Simulation summary

Compound & Space group & Case & measured & Functional & Remark & Result \\
\hline
tetragonal Bi4 K5 La1 Te10 & I4_1/a, tetragonal & - & - & hybrid DFT (HSE06) & - & calculated band gap 2.2 eV \\
orthorhombic Gd2 Hf1 Na2 O12 Si3 & Ibca, orthorhombic & - & - & hybrid DFT (HSE06) & - & calculated band gap 5.3 eV \\
orthorhombic Bi1 Pb1 Rh1 & Fmmm, orthorhombic & - & - & DFT (r2SCAN) & - & shear modulus 27 GPa; Young's modulus 73 GPa \\
FeSb8(BF4)7F36 & Pm & (110) surface & - & r²SCAN+rVV10 & perhaps lowered by a distortion & surface energy 0.1 J/m2 \\
tetragonal Ca4 Ni8 Si2 Y1(100) slab & I4_1/a, tetragonal & - & - & RPBE & on the CaNi side of (100), nearest to Ca and Ni & barrier to splitting gaseous N2 in RPBE 0.09 eV \\
Cu2SiTeSe2 & Cc & - & - & the study of doping limits (r²SCAN+rVV10, against HSE06's band edges) & - & p-type doping limit above the valence-band top -0.70 eV; n-type doping limit below the conduction-band bottom 1.08 eV \\
orthorhombic Mo1 O6 W1 & Pnma, orthorhombic & - & - & hybrid DFT (HSE06) & - & calculated band gap 2.7 eV \\
hexagonal MoTe2 (molybdenum ditelluride) & P-62c, hexagonal & - & MoTe2 (P21/m): formation enthalpy -84 kJ/mol, or -0.2902 eV/atom (powder, 298.15 K, quoted from O'Hare and Hope) & vdW-DF-cx & - & energy of formation -0.2 eV/atom \\
rhombohedral AlAsO4 (aluminum arsenate) & R-3, rhombohedral & - & AlAsO4 (trigonal, P3121): density 3.25 g/cm³ (298 K) & r²SCAN+rVV10 & - & density 4.13 g/cm³; energy above competing phases 184 meV/atom; cohesive energy 5.09 eV/atom \\
tetragonal Hf2 Mn1 N4 Sc1 & P4/mmm, tetragonal & - & - & DFT (r2SCAN) & - & energy of formation -1.7 eV/atom \\
orthorhombic B4 Mo4 Sn1 Zn1 & C222, orthorhombic & - & - & DFT (r2SCAN) & - & energy of formation -0.3 eV/atom \\
orthorhombic Ga1 In1 O5 Ti1 & Pnma, orthorhombic & - & - & r²SCAN+rVV10 & - & volume 11 Å³/atom \\
Ba3ZnSi2 & P21/c & (10-2) surface & - & the study of adsorption in HSE06+D4 (starting from r²SCAN's structures) & - & adsorption energy of O by HSE06+D4 -1.55 eV; adsorption energy of S by HSE06+D4 -2.55 eV; adsorption energy of O less that of S by HSE06+D4 1.00 eV \\
Ge3SiO8 & P-4 & - & - & DFT (r2SCAN) & - & net moment 0.0 μB/atom \\
monoclinic Mg4 Ni1 O6 & C2/m, monoclinic & ISPIN = 1 & - & hybrid DFT (HSE06) & - & calculated least direct gap 3.21 eV; density 3.97 g/cm³ \\
trigonal Al2 As1 Ir3 K1 Pd2 Sb1 Zr2 & P3m1, trigonal & - & - & DFT (r2SCAN) & - & volume 19 Å³/atom \\